MgCuZnO3 [#156] by PBEsol → heat of formation -1.48 eV/atom
Si4GeSn3 [Cm] by PBEsol → heat of formation 0.13 eV/atom
RuTaO4 [#65] by r²SCAN (remark: doubtful: it includes the strain energy of another functional's geometry) → heat of formation -2.13 eV/atom
Mg2InAl3O8 [Cm] by PBEsol → heat of formation -2.71 eV/atom
SbMnO3 [#107] by vdW-DF-cx (remark: doubtful: it includes the strain energy of another functional's geometry) → heat of formation -1.43 eV/atom
luzonite-type InGa3P4 [P-43m] by PBE → heat of formation -0.36 eV/atom
NaCl-type GaN by r²SCAN → heat of formation -0.21 eV/atom; vs expt.: GaN (P63mc): formation enthalpy = -130 kJ/mol (a quantity whose measured values have been debated)
TiMoS4 [#187] by PBE+D3(BJ) → heat of formation -1.12 eV/atom